Simulation summary

1. InGa$_2$Al$_3$Sb$_6$ (space group Pm), neutral Ga on the Al site (GaAl) (site 3 of 3), calculated in a cell of 48 atoms: r2SCAN calculated widest band gap in the vicinity of the Fermi level 0.926 eV, calculated ε(lowest unoccupied) − ε(highest occupied) 0.926 eV
2. PbZnSeTe, Tl-on-Pb substitution (TlPb) in a sheet, 1/9 substitution: r2SCAN calculated widest band gap in the vicinity of the Fermi level 1.343 eV, calculated ε(lowest unoccupied) − ε(highest occupied) 0.000 eV
3. gadolinium orthoaluminate (GdAlO$_3$) (space group Imma): Hartree-Fock calculated widest band gap in the vicinity of the Fermi level 13.67 eV, calculated ε(lowest unoccupied) − ε(highest occupied) 13.67 eV; vs experiment: GdAlO3 (Pnma): optical gap = 7.08 eV (host exciton energy)
4. Sr$_2$GeTe$_4$ (space group Ama2), neutral vacant Ge site (VGe), calculated in a cell of 28 atoms: TPSSh calculated widest band gap in the vicinity of the Fermi level 0.907 eV, calculated ε(lowest unoccupied) − ε(highest occupied) 0.907 eV
5. tungstia (WO$_3$) (space group P2$_1$2$_1$2$_1$), Mo-on-W substitution (MoW), 1/8 substitution: HSE06 (remark: doubtful: the cell isn't fully relaxed) calculated widest band gap in the vicinity of the Fermi level 2.908 eV, calculated ε(lowest unoccupied) − ε(highest occupied) 2.908 eV; vs experiment: undoped WO3 (phase not stated): band gap = 2.8 eV (orthorhombic)
6. cubic double perovskite strontium aluminum tantalate: HSEsol calculated widest band gap in the vicinity of the Fermi level 5.248 eV, calculated ε(lowest unoccupied) − ε(highest occupied) 5.248 eV
7. disodium calcium diphosphate (Na$_2$CaP$_2$O$_7$) (space group P-1): HSE06 calculated widest band gap in the vicinity of the Fermi level 6.830 eV, calculated ε(lowest unoccupied) − ε(highest occupied) 6.830 eV
8. BaLa$_2$S$_4$ (space group Cmcm), neutral interstitial F (F$_\text{i}$), calculated in a cell of 28 atoms: r2SCAN calculated widest band gap in the vicinity of the Fermi level 1.948 eV, calculated ε(lowest unoccupied) − ε(highest occupied) 0.000 eV
9. CsMg$_2$Zn$_2$As$_3$ (space group P-4m2): DD-r²SCANH calculated widest band gap in the vicinity of the Fermi level 1.909 eV, calculated ε(lowest unoccupied) − ε(highest occupied) 1.909 eV
10. Al$_4$PAsSb$_2$ (space group Amm2), Pb-on-Al substitution (PbAl) (next to 2 As and 2 Sb), 1/24 substitution: mBJ calculated widest band gap in the vicinity of the Fermi level 0.830 eV, calculated ε(lowest unoccupied) − ε(highest occupied) 0.000 eV
11. sphalerite (zinc monosulfide), Re-on-Zn substitution (ReZn), 1/16 substitution: vdW-DF2 calculated widest band gap in the vicinity of the Fermi level 1.488 eV, calculated ε(lowest unoccupied) − ε(highest occupied) 0.000 eV; vs experiment: undoped ZnS (zincblende, F-43m): band gap = 3.7 eV (300 K)
12. KH$_4$MnO$_2$Cl$_3$ (space group P-1), neutral interstitial He (He$_\text{i}$), calculated in a cell of 44 atoms: HSE06 calculated widest band gap in the vicinity of the Fermi level 5.177 eV, calculated ε(lowest unoccupied) − ε(highest occupied) 5.177 eV, total magnetization of the cell 20 μ_B, maximum atom-resolved spin moment 4.590 μ_B
13. copper(I) dicyanamide (CuC$_2$N$_3$) (space group Cmcm): HSE06+D3 calculated widest band gap in the vicinity of the Fermi level 3.874 eV, calculated ε(lowest unoccupied) − ε(highest occupied) 3.874 eV
14. Al$_2$Se$_5$ (space group C2/m): HSE06+D3(BJ) calculated widest band gap in the vicinity of the Fermi level 2.092 eV, calculated ε(lowest unoccupied) − ε(highest occupied) 2.092 eV
15. B5P2AsSb2 (space group C2), Se substituting for Sb, 1 in 8: HSE06 calculated widest band gap in the vicinity of the Fermi level 1.595 eV, calculated ε(lowest unoccupied) − ε(highest occupied) 0.000 eV
16. BeZn$_3$Te$_4$ (space group P-43m), I-on-Te substitution (ITe), 1/16 substitution: SCAN+rVV10 calculated widest band gap in the vicinity of the Fermi level 1.959 eV, calculated ε(lowest unoccupied) − ε(highest occupied) 0.000 eV
17. B4PAs2Sb (space group Pmm2): HSE06 calculated widest band gap in the vicinity of the Fermi level 1.218 eV, calculated ε(lowest unoccupied) − ε(highest occupied) 1.218 eV
18. MgCd$_2$ZnSe$_4$ (space group P-42m), neutral vacant Zn site (VZn), calculated in a cell of 32 atoms: LDA calculated widest band gap in the vicinity of the Fermi level 1.046 eV, calculated ε(lowest unoccupied) − ε(highest occupied) 0.000 eV
19. La2SiO5 (space group P21/c), Br substituting for O (site 4 of 5), 1 in 40: HSE06 calculated widest band gap in the vicinity of the Fermi level 5.049 eV, calculated ε(lowest unoccupied) − ε(highest occupied) 1.059 eV, total magnetization of the cell 1 μ_B, maximum atom-resolved spin moment 0.187 μ_B; vs experiment: La2SiO5 (P21/c): optical gap = 4.94 eV (undoped, indirect Tauc plot, diffuse reflectance)
20. tetragonal sodium tetrathioantimonate, neutral interstitial H (H$_\text{i}$), calculated in a cell of 32 atoms: r2SCAN (remark: doubtful) calculated widest band gap in the vicinity of the Fermi level 0.845 eV
21. In$_2$Ga$_4$N$_5$As (space group P3), neutral vacant Ga site (VGa) (4-fold site), calculated in a cell of 36 atoms: PBEsol (remark: doubtful: the moment doesn't fit the electron count, so bands are partly filled on this k-mesh) calculated widest band gap in the vicinity of the Fermi level 0.418 eV, calculated ε(lowest unoccupied) − ε(highest occupied) 0.000 eV
22. Ca$_2$AlBiO$_6$ (space group P2$_1$/c), Sn-on-Bi substitution (SnBi), 1/4 substitution: r²SCAN0 (remark: doubtful) calculated widest band gap in the vicinity of the Fermi level 3.125 eV
23. PbCd$_5$S$_2$Se$_4$ (space group Cm), neutral Pb interstitial (Pb$_\text{i}$), calculated in a cell of 36 atoms: GW (G₀W₀@r²SCAN) calculated widest band gap in the vicinity of the Fermi level 1.218 eV, calculated ε(lowest unoccupied) − ε(highest occupied) 1.218 eV
24. Sc$_2$Bi$_2$Sb$_2$Te$_9$, nanosheet: HSEsol calculated widest band gap in the vicinity of the Fermi level 1.413 eV, calculated ε(lowest unoccupied) − ε(highest occupied) 1.413 eV